DFT results

formula, space group, case, method, calculated lowest direct bandgap [eV], experiment
orthorhombic BaCl2, -, "(001) facet, 9.4 Å slab", HSE06@PBE, 6.570, -
BN, Fmm2, -, HSE03, 5.643, "BN (hexagonal layered, P63/mmc): smallest direct gap = 6.36 eV (film, 300 K, photocurrent excitation spectroscopy)"
W2SSe3, C2/m, -, r2SCAN+D3(BJ), 1.530, -
WSeTe, No. 164, "ultrathin sheet, number of layers: 3", LDA, 1.425, -